Simulation summary

HSE06@PBE run on AgBS2 in R3m finished: calculated electronic band gap = 1.43 eV
SevenNet-l3i5 (machine-learned potential) run on Pb₂ZrTiO₆ in No. 123, relaxed from P4/mmm (remark: without LO-TO splitting) finished: maximum zone-center phonon frequency (no LO-TO splitting) = 764 cm-1
PBE0@PBE run on SrPbO₃ in No. 63 finished: calculated minimum vertical band gap = 2.683 eV; vs measured: SrPbO3 (Pnma): band gap 1.76 eV (optical)
BLYP run on Pd₂Ni₂GeSi₃ in No. 6, +0.5% equibiaxial strain in (001) finished: density of electronic states g(E) within roughly 0.2 eV on either side of the Fermi level = 0.315 states/eV per atom
GFN1-xTB (tight binding) run on hexagonal close-packed Rh, 4.5 GPa finished: volume = 14.1 Å³/atom; vs measured: Rh (Fm-3m) at ambient pressure: volume 13.75 Å³/atom (diffraction)
DFT-PBE run on gamma-MoC in P-6m2, +2.25% shear strain between [1-100] and [11-20] finished: lowest zone-center optical phonon frequency (negative if imaginary) = 516.8 cm-1
MACE-MPA-0 (machine-learned potential) run on Pb₂NbTiO₆ in No. 99 finished: G_VRH = 26.94 GPa, Young's modulus (Voigt–Reuss–Hill average) = 70.11 GPa, stiffness matrix element C11 = 178.3 GPa, stiffness matrix element C12 = 70.48 GPa, stiffness matrix element C13 = 46.25 GPa, stiffness matrix element C33 = 38.32 GPa
rev-vdW-DF2 run on K₂PdCl₄ in No. 123, -0.75% equibiaxial strain in (001) finished: volume = 28.4 Å³/atom; vs measured: unstrained K2PdCl4 (P4/mmm): volume 28.77 Å³/atom (diffraction)